We ran r²SCAN on monoclinic F5 In2 Sc1 (space group C2/c) and found that its energy of formation is -3.01 eV/atom.

We ran r²SCAN on orthorhombic As2 Nb1 Ni1 (space group Pnma) and found that its energy of formation is -0.55 eV/atom.

We ran r²SCAN on Ag2CdGeO4 (space group I-4) and found that its energy of formation is -1.02 eV/atom.

When SrLa2PtO5 (space group P4/mbm) is calculated with r²SCAN, the energy of formation is -2.85 eV/atom.

When tetragonal Ag1 Mg1 O4 P1 (space group I-4) is calculated with r²SCAN, the energy of formation is -2.21 eV/atom.

We ran r2SCAN+rVV10 on monoclinic Cr2 O8 Pt1 (space group C2/m) and found that its energy of formation is -1.39 eV/atom.

We ran r2SCAN+rVV10 on pyrargyrite Ag3SbS3 (space group R3c) and found that its energy of formation is -0.20 eV/atom. As measured, it has a formation enthalpy of -141 kJ/mol, or -0.2088 eV/atom (powder, 298 K, EMF with solid electrolyte).

When orthorhombic O7 Sr1 Ti2 Zn2 (space group Imm2) is calculated with r²SCAN, the energy of formation is -2.77 eV/atom.